DFT results

r2SCAN+D3(BJ)-ATM predicts that CdCa2SeO6 [R-3] has a volume per atom of 11.9 Å3/atom. rVV10 gives silver fluoride (AgF) [I4/mmm] (keeping the HgF lattice) a calculated band gap E_g of 0.00 eV. In experiments on unstrained AgF (Fm-3m), the band gap is 2.8 eV (4.8 K). r2SCAN gives half-Heusler SnPtZr a Hill-averaged Poisson ratio of 0.293, a polycrystalline longitudinal sound velocity of 4.819 km s⁻¹, a transverse acoustic velocity v_T in polycrystalline form of 2.606 km s⁻¹ and a Θ_D (elastic) of 310.8 K. PET-MAD-S 1.6 (machine-learned potential) gives CaZrH6 [Fm-3m] an E_form of 0.02 eV/atom. PET-OMAD-S (machine-learned potential) gives rubidium potassium gold arsenide (RbKAuAs) [Ama2] (under an applied pressure of 6 GPa) a volume per atom of 25.0 Å3/atom. MS2 predicts that Cu2Ba2SSe2 [C2/m] (remark: doubtful: it includes the strain energy of another functional's geometry) has an E_form of -1.24 eV/atom. r2SCAN+rVV10 gives tin oxide (SnO) [Pmn2_1] a frequency of the lowest Γ-point optical mode (negative values denote imaginary frequencies) of 103.2 cm^-1. PBEsol gives scandium bismuth oxide (ScBiO3) [Cc] (+3% isotropic strain within the (100) plane) a maximum distance from Bi to its first-shell neighbors of 2.516 Å and a relative change in the (100) interplanar spacing of -1.740 %. HISS predicts that the Mn-Ga compound MnGa [Pm-3m] has a mean density of states in a window of roughly ±0.2 eV centred on E_F of 0.342 states/eV per atom, a spin polarization near the Fermi level of -15.21 % and a maximum atom-resolved spin moment of 4.452 μB. rev-vdW-DF2 predicts that InZnTlI2Br4 [C2] has a compression modulus of 19 GPa. PET-OMat-S (machine-learned potential) gives SrBaH3Cl [C2/m] a frequency of the lowest Γ-point optical mode (negative values denote imaginary frequencies) of 66.05 cm^-1. HSE06 predicts that the W-Ni compound WNi [Pmma] has a calculated band gap E_g of 0.00 eV. PBEsol predicts that the Sc-Nb-Al compound ScNb2Al [P4/mmm] has an E_form of -0.14 eV/atom. HSE06 gives Zr2N2S [I4/mmm] a calculated band gap E_g of 2.10 eV. In experiments on Zr2N2S (P63/mmc), the optical gap is 2.9 eV (film, nanostructure, 99 nm, ellipsometry). LDA gives AlIn3PN3 [P3m1] a calculated band gap E_g of 0.00 eV. PBEsol predicts that BiY3O2S4 [Cm] has a compression modulus of 93 GPa. LDA predicts that copper gallium aluminum telluride (CuGa4AlTe8) [P-42m] (remark: without LO-TO splitting) has a highest optical phonon frequency at Γ of 318 cm^-1. SevenNet-0+D3(BJ) (machine-learned potential) predicts that lithium zirconium fluoride (Li2ZrF6) [P-31m] has a volume per atom of 11.3 Å3/atom. As measured, it has a volume of 11.09 Å³/atom (diffraction). PET-MAD-S 1.6 (machine-learned potential) predicts that TlAgTe [P-6m2] has a stiffness matrix element C44 of 9.39 GPa, a Hill-averaged Poisson ratio of 0.334, a polycrystalline longitudinal sound velocity of 2.354 km s⁻¹, a transverse acoustic velocity v_T in polycrystalline form of 1.177 km s⁻¹ and a Θ_D (elastic) of 124.8 K. PBEsol gives potassium lithium tin selenide (K2Li2SnSe4) [C2/m] a Θ_D (elastic) of 239.2 K. r2SCAN gives V2AlC MAX phase [P63/mmc] (-1.5% biaxial strain in the (11-20) plane) a calculated band gap E_g of 0.00 eV. Experiment gives unstrained V2AlC (MAX phase, P63/mmc) a band gap of 0 eV (a metal, no gap). PET-OMAD-S (machine-learned potential) predicts that potassium copper sulfide (KCu4S3) [P4/mmm] has a volume per atom of 16.8 Å3/atom. HSE06 gives RbYS2 [P63/mmc] (+2.25% biaxial strain in the (10-10) plane, other dimensions held) a calculated min. direct gap of 4.073 eV, an E_strain of 8.727 meV/atom and a mean in-plane stress σ_∥ (positive = tensile) of 2.158 GPa. HSE06 gives hafnium copper silicide (HfCuSi2) [P4/nmm] (-1.2% isotropic strain within the (001) plane) (remark: without LO-TO splitting) a highest optical phonon frequency at Γ of 363 cm^-1.